{"formula": "Nd2BaS4", "sg": "Pnma", "xc": "DFT (r2SCAN)", "remark": "4f moments left out", "net magnetic moment [μB per atom]": 0.00}
{"formula": "Ni2PuSi2", "sg": "I4/mmm", "xc": "DFT (r2SCAN)", "net magnetic moment [μB per atom]": 0.00}
{"formula": "NbTa2C3", "sg": "P63/mmc", "xc": "DFT (r2SCAN)", "net magnetic moment [μB per atom]": 0.00}
{"formula": "RuZr7Sr8O24", "sg": "P-1", "xc": "r²SCAN0", "remark": "the magnetic order is undecided", "net magnetic moment [μB per atom]": 0.05}
{"formula": "Fe2Ni3", "sg": "P4/mmm", "xc": "DFT (r2SCAN)", "net magnetic moment [μB per atom]": 1.58, "measured": "Fe0.4Ni0.6 (alloy, Fm-3m): saturation moment per atom = 1.5 μB (magnetisation)"}
{"formula": "Hf3ErN4", "sg": "Pm-3m", "xc": "DFT (r2SCAN)", "remark": "4f moments left out", "net magnetic moment [μB per atom]": 0.00}
{"formula": "ordered inverse spinel zinc orthotitanate", "xc": "r²SCAN+rVV10", "net magnetic moment [μB per atom]": 0.00}
{"formula": "Os2U", "sg": "P63/mmc", "xc": "DFT (r2SCAN)", "net magnetic moment [μB per atom]": 0.57}
{"formula": "Ba3GeO5", "sg": "I4/mcm", "xc": "DFT (r2SCAN)", "net magnetic moment [μB per atom]": 0.00}
{"formula": "TiPt2Si", "sg": "Cmcm", "xc": "DFT (r2SCAN)", "net magnetic moment [μB per atom]": 0.00}
{"formula": "rock-salt yttrium arsenide", "xc": "r²SCAN+rVV10", "net magnetic moment [μB per atom]": 0.00}
{"formula": "Pt2Ge3", "sg": "Pnma", "xc": "OFR2", "net magnetic moment [μB per atom]": 0.00}